Formula; Space group; Functional; Mean atomic volume [A^3/atom]; experiment
zinc-blende HgSe; F-43m; Stillinger-Weber (force field); 28.2; volume = 28.07 Å³/atom (diffraction)